Calculated properties

Crystal  Symmetry  Functional  Formation energy [eV per atom]  measured
crednerite CuMnO2  -  rVV10  -1.4  -
type-I clathrate K4Si23  -  BEEF-vdW  0.0  -
Nb5Si3  I4/mcm  AM05  -0.8  formation enthalpy -516.8 kJ/mol, or -0.6695 eV/atom (powder, 298 K, direct synthesis calorimetry)
spinel zinc thiochromite  Fd-3m  BLYP  -0.8  -